formula; space group; case; theory; remark; highest optical phonon frequency at Γ [1/cm]; measured
ordered Zn0.8Hg0.2Te; Imm2; -; PET-MAD-S 1.6+D3(BJ) (machine-learned potential); without LO-TO splitting; 191; -
Pb2MgSe2Te; P-3m1; +1.6% uniaxial strain along [0001]; PET-MAD-S 1.6 (machine-learned potential); without LO-TO splitting; 219; -
LaLuCO; R3m; uniaxial strain ε = +3% along [0001]; PBEsol; without LO-TO splitting; 545; -
cesium oxide (CsO); Immm; under 4 GPa pressure; PBE; without LO-TO splitting; 820; CsO (Immm) at ambient pressure: highest zone-centre phonon = 742.5 cm⁻¹ (powder, Raman)
brookite TiO2; -; -; rigid-ion Morse (force field); without LO-TO splitting; 863; TiO2 (rutile, P42/mnm): highest zone-centre phonon = 826 cm⁻¹ (Raman)
lead titanium vanadium oxide (Pb2TiVO6); P4/mmm; -; PET-OMat-S (machine-learned potential); without LO-TO splitting; 563; -
gallium phosphide (GaP); -; -; PBEsol; without LO-TO splitting; 357; highest zone-centre phonon = 364.8 cm⁻¹ (far-infrared ellipsometry)
WSSe; -; isolated sheet, uniaxial strain of +3% in the sheet plane, transverse to the shortest primitive vector; PBEsol; without LO-TO splitting; 404; -
hafnium tin oxide (HfSnO4); Cmmm; -; PET-OMAD-S (machine-learned potential); without LO-TO splitting; 749; -
rubidium lutetium selenide (RbLuSe2); R-3m; +6.75% [11-20]/[1-100] shear strain; revPBE+D3; without LO-TO splitting; 181; -
wurtzite GaSb; P6_3mc; under 0.5 GPa pressure; PBE; without LO-TO splitting; 216; GaSb (zinc blende, F-43m) at ambient pressure: highest zone-centre phonon = 225.6 cm⁻¹ (Raman scattering)
intermetallic TaAl; P4/mmm; -; SCAN; without LO-TO splitting; 289; -
ordered Cd0.5Zn0.5Ga2O4; F-43m; -; SevenNet-l3i5 (machine-learned potential); without LO-TO splitting; 702; -
SnSi7C8; R3m; -; PBE; without LO-TO splitting; 923; -
cubic SrTiO3; Pm-3m; under 8 GPa pressure; PBE; without LO-TO splitting; 554; SrTiO3 (cubic perovskite, Pm-3m) at ambient pressure: highest zone-centre phonon = 546.1 cm⁻¹ (single crystal, 300 K, FTIR reflectivity)
α-GeTe; R3m; (0001) plane strained biaxially by -2%; PET-OMat-S (machine-learned potential); without LO-TO splitting; 158; unstrained GeTe (rhombohedral, R3m): highest zone-centre phonon = 123 cm⁻¹ (A1 mode, Raman)
ordered Cd0.5Zn0.5Se; Pmc2_1; same cell size and shape as CdZnS2; PBE; without LO-TO splitting; 264; -
intermetallic Mg2PdZn; P4/mmm; uniaxial strain ε = -3% along [110]; PBEsol; without LO-TO splitting; 284; -
Si2GeO6; C2; +1.6% (010) biaxial strain, out-of-plane dimension fixed; PBE; without LO-TO splitting; 1090; -
ordered Mg0.2Zn0.8S; R3m; -; PET-OMat-S (machine-learned potential); without LO-TO splitting; 383; -
ordered In0.5Ga0.5P0.5As0.5; P3m1; (11-20) plane strained biaxially by +0.5%; PBEsol; without LO-TO splitting; 334; -
HgSnCO; R3m; +3.6% [1-100]/[0001] shear strain; PBE; without LO-TO splitting; 572; -
ordered W0.5Mo0.5Al5; P312; -; PET-OMat-S (machine-learned potential); without LO-TO splitting; 392; -
B2 RuAl; Pm-3m; -4.5% uniaxial strain along [001]; r2SCAN; without LO-TO splitting; 338; -